formula & symmetry & functional & theoretical bandgap [eV] & experimental value \\
\hline
NaCuZrSe3 & Pnma & DFT-HSE06 & 1.0 & band gap = 1.0 eV (powder, diffuse reflectance) \\
CaGd$_{2}$O$_{4}$ & Fd-3m, no. 227 & DFT-HSE06 & 5.4 & - \\
Ca2YbSb2 & P-3m1 & DFT-HSE06 & 1.0 & - \\
Rb$_{2}$CuV$_{2}$O$_{4}$(PO$_{4}$)$_{2}$ & P2$_{1}$/c, no. 14 & DFT-HSE06 & 4.2 & - \\
Ti$_{2}$Ta$_{4}$Nb$_{5}$ & P-1, no. 2 & DFT-r2SCAN & 0.0 & - \\
C7H7NO6Zn & C2/c & DFT-HSE06 & 4.8 & - \\
Ac$_{2}$PaN$_{4}$ & Pbam, no. 55 & DFT-r2SCAN & 0.0 & - \\
K$_{3}$NaHg$_{2}$F$_{9}$ & P-3m1, no. 164 & DFT-HSE06 & 0.0 & - \\